At the MACE-MPA-0 (machine-learned potential) level, Zr3TiO8 (space group P-4m2) (at 2 GPa) shows a volume of 11.3 Å³/atom.
According to PBE+D3(BJ), Mo2SSe3 (space group P3m1) has a volume of 19.1 Å³/atom.
In experiments on unstrained InAs (F-43m), the volume is 27.79 Å³/atom (diffraction). According to GFN1-xTB (tight binding), cubic indium arsenide (space group F-43m, cubic) (+1.2% (111) biaxial strain) has a volume of 28.5 Å³/atom.
At the r2SCAN level, Ag9In2Bi (space group P2/m, monoclinic) shows a volume of 19.1 Å³/atom.
Measurements on unstrained Mg (P63/mmc) find a volume of 23.24 Å³/atom (diffraction). At the PET-OMAD-S (machine-learned potential) level, hcp magnesium (-1.5% (10-10) biaxial strain) shows a volume of 22.0 Å³/atom.
According to LDA, Cr3Fe3Ir2 (space group P-6m2, hexagonal) has a volume of 11.2 Å³/atom.
Measurements on SnO (P4/nmm) find a volume of 18.13 Å³/atom (296 K, diffraction). According to vdW-DF-cx, α-tin monoxide (space group P4/nmm, tetragonal) has a volume of 17.9 Å³/atom.
At the LDA level, Co2Au2In3Al3 (space group Pm, monoclinic) shows a volume of 16.9 Å³/atom.
At the optB86b-vdW level, Zn3PbSSe2Te (space group Pm, monoclinic) shows a volume of 26.7 Å³/atom.
According to r2SCAN, YAlGa2N4 (space group I-4) has a volume of 12.6 Å³/atom.
At the PBEsol level, RuNiSi2 (space group P21, monoclinic) (-2.4% (001) biaxial strain) shows a volume of 11.7 Å³/atom.
According to PBE, DyFe4Zn2Si4 (space group I-42m, tetragonal) has a volume of 14.8 Å³/atom.